Simulation summary

At the r²SCAN+rVV10 level, tetragonal Ba$_2$Bi$_2$Ca$_2$O in I4/mmm shows a band gap pressure coefficient of -57.0 meV/GPa, a calculated slope of E$_g$ versus the natural logarithm of volume of 2.39 eV, a calculated direct band gap deformation potential ∂E$_g$,dir/∂ln V of 2.39 eV and a bulk modulus of elasticity of 42.0 GPa. According to r²SCAN, orthorhombic S$_5$Sr$_2$TeZn in Cmc2$_1$ has a band gap pressure coefficient of 5.0 meV/GPa, a calculated slope of E$_g$ versus the natural logarithm of volume of -0.20 eV, a calculated direct band gap deformation potential ∂E$_g$,dir/∂ln V of 1.18 eV and a bulk modulus of elasticity of 39.7 GPa. According to r²SCAN+rVV10, Cd4TeSeS2 in I-42m has a band gap pressure coefficient of 38.1 meV/GPa, a calculated slope of E$_g$ versus the natural logarithm of volume of -2.08 eV, a calculated direct band gap deformation potential ∂E$_g$,dir/∂ln V of -2.08 eV and a bulk modulus of elasticity of 54.8 GPa. At the r²SCAN level, tetragonal BeMgO$_4$Zn$_2$ in I$\bar{4}$2m shows a band gap pressure coefficient of 21.2 meV/GPa, a calculated slope of E$_g$ versus the natural logarithm of volume of -3.35 eV, a calculated direct band gap deformation potential ∂E$_g$,dir/∂ln V of -3.35 eV and a bulk modulus of elasticity of 158 GPa. At the r²SCAN+U level, melilite-type MnO$_7$Si$_2$Sr$_2$ shows a band gap pressure coefficient of 3.2 meV/GPa, a calculated slope of E$_g$ versus the natural logarithm of volume of -0.29 eV, a calculated direct band gap deformation potential ∂E$_g$,dir/∂ln V of -0.27 eV, a d ln M/d ln V of 0.01 and a bulk modulus of elasticity of 90.8 GPa. At the r²SCAN level, monoclinic Ag$_2$C$_2$O$_6$Zn in C2/m shows a band gap pressure coefficient of 24.4 meV/GPa, a calculated slope of E$_g$ versus the natural logarithm of volume of -1.90 eV, a calculated direct band gap deformation potential ∂E$_g$,dir/∂ln V of -4.82 eV and a bulk modulus of elasticity of 77.8 GPa. According to r²SCAN+U+rVV10, orthorhombic Br$_4$Fe$_3$O$_4$Sb$_2$ in Cmce has a band gap pressure coefficient of -4.7 meV/GPa, a calculated slope of E$_g$ versus the natural logarithm of volume of 0.11 eV, a calculated direct band gap deformation potential ∂E$_g$,dir/∂ln V of 0.08 eV, a d ln M/d ln V of 0.02 and a bulk modulus of elasticity of 23.3 GPa. At the r²SCAN+rVV10 level, cubic Cl$_6$Cs$_2$Re in Fm$\bar{3}$m shows a band gap pressure coefficient of -84.6 meV/GPa, a calculated slope of E$_g$ versus the natural logarithm of volume of 1.36 eV, a calculated direct band gap deformation potential ∂E$_g$,dir/∂ln V of 1.03 eV, a d ln M/d ln V of 0.05 and a bulk modulus of elasticity of 16.0 GPa. At the r²SCAN level, orthorhombic LuO$_4$V in Cmcm shows a band gap pressure coefficient of 0.8 meV/GPa, a calculated slope of E$_g$ versus the natural logarithm of volume of -0.06 eV, a calculated direct band gap deformation potential ∂E$_g$,dir/∂ln V of -0.06 eV and a bulk modulus of elasticity of 73.3 GPa. As measured, LuO4V (I41/amd) has a pressure slope of the gap of 18.9 meV/GPa (by optical absorption, on a single crystal) and a bulk modulus of 147 GPa (powder, high-pressure X-ray diffraction in methanol-ethanol). According to r²SCAN+rVV10, SeOF2 in Pca21 has a band gap pressure coefficient of -167 meV/GPa, a calculated slope of E$_g$ versus the natural logarithm of volume of 2.61 eV, a calculated direct band gap deformation potential ∂E$_g$,dir/∂ln V of 2.61 eV and a bulk modulus of elasticity of 15.6 GPa. According to r²SCAN, tetragonal Bi$_2$CuO$_4$ in I4cm has a band gap pressure coefficient of -27.9 meV/GPa, a calculated slope of E$_g$ versus the natural logarithm of volume of 1.27 eV, a calculated direct band gap deformation potential ∂E$_g$,dir/∂ln V of 0.65 eV, a d ln M/d ln V of 0.04 and a bulk modulus of elasticity of 45.4 GPa. According to r²SCAN, orthorhombic CrMgS$_4$Y in Imma has a band gap pressure coefficient of 2.8 meV/GPa, a calculated slope of E$_g$ versus the natural logarithm of volume of -0.20 eV, a calculated direct band gap deformation potential ∂E$_g$,dir/∂ln V of -0.86 eV, a d ln M/d ln V of 0.35 and a bulk modulus of elasticity of 71.7 GPa.